First-principles data

AlW6 in Fmmm; EAM (force field) (remark: without LO-TO splitting); ω_max(Γ) 270 cm-1
K2NiF4-type distrontium titanate, at 15 GPa; PET-OMAD-S (machine-learned potential) (remark: without LO-TO splitting); ω_max(Γ) 657 cm-1; vs measured: Sr2TiO4 (I4/mmm) at ambient pressure: highest zone-centre phonon 578 cm⁻¹ (powder, Raman)
SnPb3S4 in Cmmm, at 6 GPa; LDA (remark: without LO-TO splitting); ω_max(Γ) 274 cm-1
LaScAl2O6 in I-42m; CHGNet 0.3.0 (machine-learned potential) (remark: without LO-TO splitting); ω_max(Γ) 737 cm-1
Sn5Si3 in P-43m; PBE (remark: doubtful; without LO-TO splitting); ω_max(Γ) 313 cm-1
SnSiO4 in F-43m; SevenNet-0 (machine-learned potential) (remark: without LO-TO splitting); ω_max(Γ) 1045 cm-1
InGaSSe in P3m1, +2.4% (0001) biaxial strain; PBE+D3(BJ) (remark: without LO-TO splitting); ω_max(Γ) 287 cm-1
Al2AsSb in P3m1; PET-OMat-S+D3(BJ) (machine-learned potential) (remark: without LO-TO splitting); ω_max(Γ) 359 cm-1
RbYOS in Pmm2; PBEsol (remark: without LO-TO splitting); ω_max(Γ) 424 cm-1
Mo2NbCN2 in Pm; MACE-MPA-0 (machine-learned potential) (remark: without LO-TO splitting); ω_max(Γ) 499 cm-1
SrEuRu4Al6 in P6/mmm; MACE-MPA-0 (machine-learned potential) (remark: without LO-TO splitting); ω_max(Γ) 325 cm-1
anatase-type SnO2 in I41/amd, +2.4% biaxial strain in the (001) plane; revPBE+D3(BJ) (remark: without LO-TO splitting); ω_max(Γ) 656 cm-1; vs measured: unstrained SnO2 (rutile, P42/mnm): highest zone-centre phonon 777 cm⁻¹ (single crystal, B2g mode)